First-principles data

ordered Ga$_{0.5}$Al$_{0.5}$As$_{0.25}$Sb$_{0.75}$ (Cm), neutral missing antimony atom (site 5 of 6), 48-atom cell, chemical potentials of the pure elements / r²SCAN+SOC (remark: doubtful: it includes the strain energy of another functional's geometry) / formation enthalpy: 3.3 eV
VSnPt$_{2}$Se$_{8}$ (C2/m) / hybrid DFT (HSE06) (remark: doubtful: differences from other cells or methods may come from unequal k-meshes, smearings or other settings) / near-E$_{F}$ spin polarization: 10.93 %
ScGeSbTe4 (P1), neutral Te vacancy (next to 2 Ge and 3 Sb), 28-atom cell / HSE12 / calculated max. energy gap near E$_{F}$: 0.556 eV / calculated E$_{gap}$ (HOMO-LUMO): 0.556 eV
Hg$_{2}$Mg$_{2}$BeSe$_{3}$Te$_{2}$ (Cm) / DFT (PBEsol) / Hill shear modulus: 16.41 GPa / isotropic Young's modulus in the Voigt–Reuss–Hill (VRH) scheme: 44.13 GPa / highest zone-center phonon frequency of the computed cell: 482.3 cm⁻¹ / 50th-percentile optical transition energy: 4.121 eV / energy of mixing ΔE$_{mix}$ (reference states: Hg$_{2}$Be$_{3}$Se$_{3}$Te$_{2}$ and Hg$_{2}$Mg$_{3}$Se$_{3}$Te$_{2}$, both in space group Cm): 24.85 meV/atom / Hill-averaged Poisson ratio: 0.345
TiCoPtAl (I$\bar{4}$m2), vanadium substituting for titanium, 1-in-8 replacement / DFT (PBEsol) / electronic DOS in a window of about ±0.4 eV centered on the Fermi energy: 0.643 states/eV per atom / near-E$_{F}$ spin polarization: 8.71 % / net μ$_{spin}$ per cell: 1.089 Bohr magnetons / maximum atom-resolved spin moment: 0.819 Bohr magnetons
Li$_{3}$LaAs$_{2}$ (P$\bar{3}$m1), (10$\bar{1}$0) surface, slab thickness = 11.2 Å / hybrid DFT (HSE06) / ⟨d$_{NN}$⟩: 2.600 angstrom / separation of the film's two opposite outermost atomic planes: 10.04 angstrom / minimum interatomic distance: 2.388 angstrom
Sr$_{2}$SiF$_{8}$ (C2/m), (001) surface, slab thickness = 8.7 Å / DFT (r2SCAN) (remark: doubtful) / calculated bandgap: 6.3 eV
Cr8Ru5 (R-3m), (10-11) surface, 7.9 Å film / hybrid DFT (HSE06) / calculated bandgap: 0.0 eV
SrAl$_{3}$Si (I4mm), neutral missing strontium atom, 45-atom cell, chemical potentials of the pure elements / DFT (PBEsol) / formation enthalpy: 2.4 eV
WIr, film, in (110) orientation,, thickness ≈ 8 Å, Pt substituted for the outermost Ir / TASK / calculated bandgap: 0.0 eV
Sr2SbBr, (001) film, about 10 Å thick ({100} on the underlying cubic axes) / WC / ionization potential (IP): 3.8 eV
WCo$_{2}$Pt (I$\bar{4}$m2), (100) surface, slab thickness = 3.7 Å / DFT (PBEsol) / surface energy: 3.0 J/m^2
TiAl$_{7}$O$_{12}$ (P1) / DFT (r2SCAN) (remark: doubtful: the reference from which the result counts may be unsound) / energy of mixing ΔE$_{mix}$ (reference states: Al$_{2}$O$_{3}$ and Ti$_{2}$O$_{3}$, both in space group Pbcn): 23.09 meV/atom
KRuPb$_{2}$O$_{6}$ (P2$_{1}$/c) / DFT (r2SCAN) (remark: doubtful) / electronic DOS in a window of about ±0.4 eV centered on the Fermi energy: 0.240 states/eV per atom / near-E$_{F}$ spin polarization: 6.51 % / maximum atom-resolved spin moment: 1.280 Bohr magnetons
K$_{2}$Ag$_{2}$GeSe$_{4}$ (Fddd) / DFT (r2SCAN) / a: 6.639 angstrom / b: 13.88 angstrom / c lattice constant: 21.88 angstrom [expt.: a = 6.613, b = 13.776, c = 21.822 Å (on the paper's own axes)]
Sc$_{4}$IrCu$_{2}$Zn (R$\bar{3}$m), neutral missing zinc atom, 32-atom cell, chemical potentials of the pure elements / DFT (PBEsol) / formation enthalpy: 1.4 eV
Cu$_{2}$CdSiSSe$_{3}$ (Cm), (010) surface, slab thickness = 8.0 Å / hybrid DFT (HSE06) / CBM depth below vacuum: 4.0 eV
hafnium germanate (HfGeO$_{4}$) (P4/nbm) / r²SCAN+D3(BJ)-ATM / mean atomic volume: 10 Å³/atom [expt.: HfGeO4 (I41/a): volume 10.34 Å³/atom (diffraction)]
PtAu$_{3}$ (Pmm2), neutral missing gold atom (site 1 of 3), Pt-rich environment, 32 atoms per supercell / hybrid DFT (HSE06) (remark: doubtful: it includes the strain energy of another functional's geometry) / formation enthalpy: 0.6 eV
LaZnHfAs$_{3}$ (P2$_{1}$/m), neutral zinc interstitial, supercell size: 24 atoms / DFT (PBEsol) / electronic DOS in a window of about ±0.4 eV centered on the Fermi energy: 0.254 states/eV per atom
germania (GeO$_{2}$) (Pna2$_{1}$), neutral oxygen interstitial, O-rich environment, 24 atoms per supercell / hybrid DFT (HSE06) (remark: doubtful: it includes the strain energy of another functional's geometry) / formation enthalpy: 2.1 eV
WRu$_{4}$Al$_{3}$ (I4/mmm) / MACE-MPA-0 (machine-learned potential) / mean atomic volume: 14 Å³/atom
Ag2HgSiSSe3 (Cm), Te substituting for S, 1 in 4 / DFT (r2SCAN) / calculated max. energy gap near E$_{F}$: 0.247 eV / calculated E$_{gap}$ (HOMO-LUMO): 0.247 eV
Zr$_{5}$Pb$_{3}$Se (P6$_{3}$/mcm) / hybrid DFT (HSE06) / electronic DOS in a window of about ±0.4 eV centered on the Fermi energy: 0.369 states/eV per atom
BaCu$_{2}$Sb$_{2}$ (P4/nmm), neutral missing antimony atom (4-fold site), supercell size: 30 atoms / optB88-vdW / electronic DOS in a window of about ±0.4 eV centered on the Fermi energy: 0.324 states/eV per atom
ordered Cd$_{0.5}$Zn$_{0.5}$Se (Pmn2$_{1}$) / rev-vdW-DF2 / calculated bandgap: 0.6 eV [expt.: Cd0.5Zn0.5Se (alloy, F-43m): band gap 2.1 eV (experimental value quoted from Adachi's 2009 compilation)]
I$_{10}$La$_{6}$Os (P$\bar{1}$, #2), neutral La vacancy (site 2 of 3), periodic cell with 34 atoms / hybrid DFT (HSE06) / calculated max. energy gap near E$_{F}$: 1.209 eV / calculated E$_{gap}$ (HOMO-LUMO): 0.746 eV / net μ$_{spin}$ per cell: 1 Bohr magnetons / maximum atom-resolved spin moment: 0.071 Bohr magnetons
TaSn$_{3}$S$_{2}$Se$_{6}$ (P3m1), neutral missing tantalum atom, supercell size: 48 atoms / rVV10 / electronic DOS in a window of about ±0.4 eV centered on the Fermi energy: 0.273 states/eV per atom
Ba$_{3}$BiAsS$_{8}$ (P3m1) / DFT (PBEsol) / mean atomic volume: 27 Å³/atom
SnO2 (Fd-3m), (001) surface, 6.7 Å film / DFT (PBEsol) / CBM depth below vacuum: 5.2 eV [expt.: SnO2 (P42/mnm): electron affinity 4.8 eV]
RbAu2AsS4 (I222), (001) surface, 8.6 Å film / DFT (PBEsol) / surface energy: 0.1 J/m^2
MgNiIn (Pnma), (010) surface, slab thickness = 10.7 Å / hybrid DFT (HSE06) / WF: 3.9 eV